r²SCAN run on Sc2Ni2Ga (Immm) finished: lowest optical phonon at the zone centre (negative if imaginary) = 114.4 cm⁻¹
HSE run on tetragonal Mg4AuAl (I422) finished: volume = 20.5 Å³/atom
r²SCAN run on orthorhombic YTaN2O (Pmc21) finished: mean electron effective mass = 0.65 m_e
SG4 run on In4SbBi3 (P-43m) (remark: without LO-TO splitting) finished: highest zone-center phonon frequency = 159 cm-1
r²SCAN+SOC run on TiNbC (I41md) finished: density of states within about 0.4 eV of the Fermi level = 0.632 states/eV per atom
r²SCAN run on monoclinic TlGaSSe (C2/m) (remark: doubtful: it includes the strain energy of another functional's geometry) finished: formation energy = -0.40 eV/atom
SevenNet-0 (machine-learned potential) run on paramontroseite VO2 (Pnma), +1.2% biaxial strain in the (010) plane finished: volume = 11.5 Å³/atom; vs measured: unstrained VO2 (Pnma): volume = 11.21 Å³/atom (diffraction)
r²SCAN run on monoclinic WO3 (P21/c) (remark: without LO-TO splitting) finished: highest zone-center phonon frequency = 1072 cm-1
AM05 run on monoclinic Mg6Ga3SiGe2 (C2) finished: calculated band gap = 0.00 eV
PET-MAD-S 1.6 (machine-learned potential) run on monoclinic In2ZrF6 (C2/m) finished: bulk modulus = 13 GPa
GGA-PBEsol run on cubic OsPdAs (F-43m) (remark: without LO-TO splitting) finished: highest zone-center phonon frequency = 245 cm-1
HSE12s run on W2P (I4/mcm) (remark: without LO-TO splitting) finished: highest zone-center phonon frequency = 411 cm-1
PBEsol+DMFT run on Rb2NbMnF6 (Fm-3m) finished: calculated band gap = 3.27 eV
MACE-MPA-0 (machine-learned potential) run on Ca8CoPt (Fm-3m) finished: shear modulus (Hill average) = 13.43 GPa, Young's modulus (Hill average) = 34.23 GPa, highest zone-centre vibration of the computed cell = 208.3 cm⁻¹, energy of mixing from Ca4Co and Ca4Pt in the Pm-3m structure = 9.047 meV/atom, Poisson's ratio (Hill average) = 0.275, longitudinal speed of sound in a polycrystal = 4.018 km/s
SCAN+rVV10 run on orthorhombic Nb3Ru (Immm) finished: density of states within about 0.2 eV of the Fermi level = 0.559 states/eV per atom, mean Fermi velocity = 5.573 10⁵ m/s, energy relative to the P4/mmm structure = 22.92 meV/atom
LDA run on rhombohedral Sr4SnSe5 (R-3m) finished: formation energy = -1.89 eV/atom
HSE run on RbVOBrCl3 (P1) (remark: doubtful) finished: mean electron effective mass = 3.90 m_e
LDA run on cubic SiF4 (I-43m), at 4 GPa (remark: without LO-TO splitting) finished: highest zone-center phonon frequency = 976 cm-1
PBEsol+D3 run on triclinic Cs2Ga2BrCl5 (P1) finished: calculated smallest direct gap = 3.557 eV
r²SCAN run on orthorhombic TiWGe4 (F222) finished: electron-phonon coupling constant λ = 0.463, electrons' mean free path at 300 K = 4.486 nm
r²SCAN run on cubic Hf4N (Pm-3m), under uniaxial strain of -2.25% in the [001] direction, other dimensions fixed finished: mean distance to the nearest neighbour = 2.408 Å, shortest distance from N to its first shell of neighbours = 2.199 Å, longest distance from N to its first shell of neighbours = 2.249 Å
LDA run on rhombohedral MgPO3 (R-3) finished: volume = 9.2 Å³/atom
r²SCAN+rVV10 run on orthorhombic YSc2GaN4 (Pmm2) finished: volume = 14.4 Å³/atom
GGA-PBEsol run on rhombohedral Nb3W2 (R-3m) finished: density of states within about 0.2 eV of the Fermi level = 0.757 states/eV per atom, shear modulus (Hill average) = 67.73 GPa, Young's modulus (Hill average) = 185.2 GPa, elastic constant C11 = 321.9 GPa, elastic constant C12 = 187.6 GPa, elastic constant C13 = 199.3 GPa